Computed values

GGA-PBE predicts that Tl3NbS4 (I-43m) has a V/N of 29.9 Å^3/atom.
r²SCAN+rVV10 predicts that AlAsO3 (Pnma) has a bulk modulus B0 of 176 GPa.
r²SCAN predicts that Cu3Mn3GeAs2 (P4/nmm) has a magnetization M of 0.00 μB/atom.
r²SCAN gives CsIF8 (I4mm) a formation energy per atom of -1.80 eV/atom.
r²SCAN+rVV10 predicts that cubic OsKO3 has a formation energy per atom of -1.49 eV/atom.
GGA-PBE gives DyS (Fm-3m) (remark: 4f levels left out) a calculated Eg of 0.00 eV.
HSE predicts that natrite (Na2CO3) has a calculated Eg of 6.01 eV.
r²SCAN gives Na2KRb3P2 (P-4m2) a clamped-ion permittivity ε∞ computed with the r2SCAN functional of 5.71.
r²SCAN predicts that CsAs (C2221) has a formation energy per atom of -0.51 eV/atom.
HSEsol predicts that BaZnS2 (P3121) has a V/N of 26.4 Å^3/atom.
r²SCAN gives W2CoNiSi2 (P21/m) a ρ of 12.44 g/cm3, a decomposition energy (negative if stable) of 14 meV per atom, an atomisation energy per atom of 6.16 eV/atom and a N(EF) of 0.42 per eV per atom.
GGA-PBE gives Ti5ON4 (I4/m) a V/N of 9.7 Å^3/atom.
r²SCAN+U gives MoHfBa2O6 (P4/mmm) a formation energy per atom of -3.17 eV/atom.
r²SCAN gives BeHF (P-4) a ρ of 1.58 g/cm3, a decomposition energy (negative if stable) of 43 meV per atom and an atomisation energy per atom of 4.09 eV/atom.
r²SCAN gives CuLa2KS6 (C2/c) a magnetization M of 0.00 μB/atom.
r²SCAN gives EuAl2H8 (P-1) a ρ of 3.36 g/cm3, a decomposition energy (negative if stable) of 24 meV per atom and an atomisation energy per atom of 2.81 eV/atom.
r²SCAN predicts that Cs2GeF6 (Fm-3m) has a ρ of 4.15 g/cm3 and an atomisation energy per atom of 4.19 eV/atom. In the lab, it shows a density of 4.1 g/cm³ (I1_1).
r²SCAN gives Ru2NaP2 (I4/mmm) a ρ of 6.15 g/cm3, a decomposition energy (negative if stable) of -154 meV per atom, an atomisation energy per atom of 4.79 eV/atom and a N(EF) of 0.47 per eV per atom.
r²SCAN predicts that K2TiS3 (C2/c) has a V/N of 26.6 Å^3/atom.
GGA-PBE predicts that MnGa2Se4 (I-4) has a formation energy per atom of -0.55 eV/atom.
r²SCAN predicts that Cu3Pt2K (P6/mmm) has a formation energy per atom of 0.02 eV/atom.
rev-vdW-DF2 gives Bi2Pb3Te6 (R-3m) a formation energy per atom of -0.32 eV/atom.
GGA-PBE gives 3C-SiC a magnetization M of 0.00 μB/atom.
r²SCAN+rVV10 predicts that TiTl2Br6 (P4/mnc) has a V/N of 29.7 Å^3/atom.
r²SCAN+rVV10 gives PdBeF6 (P-1) a formation energy per atom of -2.17 eV/atom.
r²SCANh predicts that BeCd3S4 (Pm) has a calculated Eg^dir of 2.61 eV, a ρ of 4.45 g/cm3 and a decomposition energy (negative if stable) of 74 meV per atom.
r²SCAN predicts that Ga7Ni9 (Immm) has a magnetization M of 0.00 μB/atom.
r²SCAN gives WLaO4Br (P-1) a clamped-ion permittivity ε∞ computed with the r2SCAN functional of 3.50.
r²SCAN predicts that RhSi (Pnma) (no spin) has a V/N of 13.7 Å^3/atom. As measured, RhSi (P21/c) has a volume of 13.04 Å³/atom (diffraction).
r²SCAN+rVV10 gives V4TeS8Br4 (Pmmn) a calculated Eg of 0.79 eV.
r²SCAN+rVV10 gives NbCuS3 (P21/m) a calculated smallest direct bandgap minus fundamental bandgap of an isolated layer of 0.00 eV, a depth of the highest occupied state below the vacuum level in an isolated layer of 6.06 eV, a vacuum-level shift from one side of a freestanding layer to the other of 0.00 eV, a calculated bandgap difference ΔEg (isolated layer minus bulk crystal) of 0.12 eV and an areal magnetization of an isolated monolayer of 0 μB per nm².
HSEsol gives Ba5Ta4S15 (R-3m) a calculated Eg of 0.72 eV.